Simulation summary

Crystal & Symmetry & System & experiment & Theory & Remark & Result \\
\hline
YNi2Cu4 & I4/mmm & - & - & mBEEF & - & density of states N(E) averaged over approximately E_F ± 0.2 eV 0.464 states/eV per atom \\
MoRu4Ni3 & Pmm2, No. 25 & - & - & LDA & - & density of states N(E) averaged over approximately E_F ± 0.4 eV 1.175 states/eV per atom \\
CuSnBi & F-43m, No. 216 & point defect In_Sn, 1/8 substitution & - & HSE06 & - & calculated electronic gap between occupied and empty levels 0.000 eV \\
MnSnSe4 & C2/m, No. 12 & 2D sheet, 1-layer slab & - & LDA & - & calculated energy band gap 0.00 eV \\
Sr3Fe3Si2SbO14 & P321 & - & ordered moment 4.31 μB (for Fe, 1.8 K, neutron powder diffraction) & HSE06 & not the ground state & calculated maximum bandgap in the neighbourhood of the Fermi energy 3.739 eV; calculated electronic gap between occupied and empty levels 3.739 eV; max. atomic spin moment m_s 4.018 Bohr magnetons \\
Y4GeBiSe2 & P2/m, No. 10 & - & - & r2SCAN & - & unit cell dimension a 7.255 Å; unit cell dimension b 4.208 Å; c-axis lattice parameter 7.351 Å \\
GeO & - & As substituting for O in a sheet, 12.5% As & - & r2SCAN+SOC & doubtful & electron work function 4.94 eV \\
CaPd2In7 & I4/mmm, No. 139 & neutral point defect Ca_Pd, 30-atom supercell, elemental reference states & - & MACE-MPA-0 (machine-learned potential) & - & formation enthalpy 1.88 eV \\